{"formula": "Zr2SiAs", "sg": "Pmn2_1", "xc": "PET-MAD-S 1.6 (machine-learned potential)", "volume [Å³/atom]": 19}
{"formula": "KFeCr2O8", "sg": "C2/m", "case": "under biaxial strain of -2% in the (001) plane", "xc": "SevenNet-l3i5 (machine-learned potential)", "volume [Å³/atom]": 16}
{"formula": "LuLaTa2O8", "sg": "P2", "xc": "SevenNet-l3i5 (machine-learned potential)", "volume [Å³/atom]": 13}
{"formula": "AlBN2", "sg": "R3m", "xc": "rev-vdW-DF2", "volume [Å³/atom]": 8}
{"formula": "Co2Ni2GeSi3", "sg": "Pm", "case": "under biaxial strain of +0.8% in the (001) plane", "xc": "GFN1-xTB (tight binding)", "volume [Å³/atom]": 13}
{"formula": "ordered Sn0.25Si0.25Ge0.5", "sg": "P3m1", "case": "under biaxial strain of -0.75% in the (0001) plane", "xc": "DFT (PBEsol)", "volume [Å³/atom]": 24}
{"formula": "Al3B3N5Sb", "sg": "Amm2", "xc": "rev-vdW-DF2", "volume [Å³/atom]": 13}
{"formula": "ordered Ge0.75Si0.25", "sg": "Cm", "xc": "MACE-MPA-0 (machine-learned potential)", "volume [Å³/atom]": 23}
{"formula": "Ge2ZrTiO6", "sg": "R3m", "case": "+2.4% strain applied along the [0001] axis", "xc": "DFT (PBE)", "volume [Å³/atom]": 14}
{"formula": "Ti2MoCo", "sg": "P2/m", "xc": "DFT (PBEsol)", "volume [Å³/atom]": 14}
{"formula": "Na4BaS2Cl2", "sg": "P4/mmm", "xc": "DFT (PBE)", "volume [Å³/atom]": 31}
{"formula": "Pd2BC2", "sg": "I4/mmm", "xc": "SevenNet-l3i5 (machine-learned potential)", "volume [Å³/atom]": 11}
{"formula": "gamma''-iron mononitride", "xc": "DFT-LDA", "volume [Å³/atom]": 9, "measured": "volume 9.99 Å³/atom (diffraction)"}
{"formula": "ordered HgS0.5Te0.5", "sg": "P4/mmm", "xc": "DFT (PBEsol)", "volume [Å³/atom]": 24}
{"formula": "zinc blende tantalum nitride", "sg": "F-43m", "xc": "SevenNet-l3i5 (machine-learned potential)", "volume [Å³/atom]": 13, "measured": "TaN (P6/mmm): volume 11.28 Å³/atom (diffraction)"}
{"formula": "W2Mo2S7Se", "sg": "Pm", "case": "under biaxial strain of -0.5% in the (001) plane", "xc": "GFN1-xTB (tight binding)", "volume [Å³/atom]": 17}